| Formula | Space group | Case | experiment | Theory | Remark | Result |
|---|---|---|---|---|---|---|
| AsS | P2<sub>1</sub>2<sub>1</sub>2<sub>1</sub>, #19 | - | AsS (α-realgar, P21/c): band gap 2.4 eV | rVV10 | - | calculated widest gap near the Fermi level 1.301 eV; calculated gap between filled and empty levels 1.301 eV |
| Y<sub>2</sub>ScRh<sub>3</sub> | P4/mmm, #123 | - | - | WC | doubtful: it includes the strain energy of another functional's geometry | formation energy -0.89 eV/atom |
| Mg5Pt6Al | Immm | Fe substituting for Pt (13-fold site), 1 in 12 | - | DFT (LDA) | doubtful: it includes the strain energy of another functional's geometry | substitution energy 2.46 eV |
| B<sub>4</sub>PAs<sub>2</sub>Sb | Cm, #8 | - | - | DFT-r2SCAN | - | formation energy -0.04 eV/atom |
| ScBiO<sub>4</sub>(001) surface | P2/c, #13 | slab thickness = 10.6 Å | - | DFT-r2SCAN | - | ionization energy 7.23 eV |
| Zr2CuZn6 | - | (0001) film, about 11 Å thick (on the ordered crystal's own axes), with Mg for the outermost Zn | - | N12 | - | density of states within about 0.2 eV of the Fermi level 0.897 states/eV per atom |
| CrW<sub>5</sub>Pt<sub>2</sub> | P-4m2, #115 | - | - | DFT-PBEsol | - | net magnetic moment 0.10 μB/atom |
| TaPd2Zn | P4/mmm | (110) surface, 8.0 Å film | - | DFT-PBEsol | - | density of states within about 0.2 eV of the Fermi level 0.685 states/eV per atom |
| Ag2CoIrTe4 | P2/m | - | - | DFT-HSE06 | doubtful: it includes the strain energy of another functional's geometry | energy of mixing from AgIrTe2 and AgCoTe2 in the R-3m structure 6.830 meV/atom |
| SrInAlGe<sub>2</sub>(11-20) surface | P3m1, #156 | slab thickness = 4.4 Å | - | DFT-PBEsol | - | calculated band gap 0.50 eV |
| SrCuBi | P6<sub>3</sub>/mmc, #194 | - | - | DFT-HSE06 | - | calculated band gap 0.19 eV |
| Cu2HgSnTe4 | I-42m | Mo substituting for Sn, 1 in 4 | - | DFT-PBEsol | doubtful | substitution energy 1.84 eV |
| Zn<sub>2</sub>SSe | Pm, #6 | antimony at the sulfur position (site 1 of 3), 1 of 6 replaced | - | DFT-PBEsol | - | substitution energy 2.79 eV |
| CaTl<sub>3</sub> | Pm-3m, #221 | - | - | MACE-MPA-0 (machine-learned potential) | - | formation energy -0.25 eV/atom |
| Ta<sub>3</sub>Ge<sub>2</sub>(100) surface | P4/mbm, #127 | slab thickness = 3.4 Å | - | DFT-HSE06 | - | density of states within about 0.2 eV of the Fermi level 0.650 states/eV per atom |
| NiWO<sub>4</sub> | C2/m, #12 | - | NiWO4 (P2/c): ordered moment 2.25 μB (for Ni, by neutron diffraction, on a single crystal) | PBEsol+SOC | - | largest spin moment on one atom 1.544 μB; largest orbital moment on one atom, in size 0.174 μB |
| ScFe5Ga7 | Cm | neutral Fe vacancy (next to 4 Fe and 6 Ga), 26-atom cell | - | DFT-HSE06 | - | density of states within about 0.4 eV of the Fermi level 0.265 states/eV per atom; spin polarisation near the Fermi level -15.80 %; net spin moment of the cell 22.84 μB; largest spin moment on one atom 2.989 μB |
| Cd5Zn5S8Se2 | Cm | Te substituting for Se (site 2 of 2), 1 in 4 | - | DFT-r2SCAN | - | calculated widest gap near the Fermi level 1.328 eV; calculated gap between filled and empty levels 1.328 eV |
| UCuGa | P6<sub>3</sub>/mmc, #194 | - | - | DFT (LDA) | - | net magnetic moment 0.77 μB/atom |
| AcZn<sub>2</sub>VN<sub>4</sub>(100) surface | I-42m, #121 | slab thickness = 10.7 Å | - | BEEF-vdW | - | calculated band gap 0.80 eV |
| PtNiCu2 | I4/mmm | Pd substituting for Ni, 1 in 8 | - | DFT-PBEsol | - | density of states within about 0.4 eV of the Fermi level 1.339 states/eV per atom; spin polarisation near the Fermi level -4.42 %; largest spin moment on one atom 0.090 μB |
| Sb<sub>2</sub>Se<sub>3</sub> | - | sulfur at the selenium position (site 1 of 2) in a sheet, 1 of 18 replaced | - | DFT-r2SCAN | doubtful: the result may have an error that comes from the set-up or the analysis | ionization energy 5.14 eV |
| Pd<sub>5</sub>Ag | P4/mmm, #123 | - | - | EAM (force field) | - | volume 15.1 Å³/atom |
| Pt<sub>4</sub>Cu<sub>3</sub>Al(100) surface | C2/m, #12 | slab thickness = 5.9 Å | - | DFT-r2SCAN | - | calculated band gap 0.00 eV |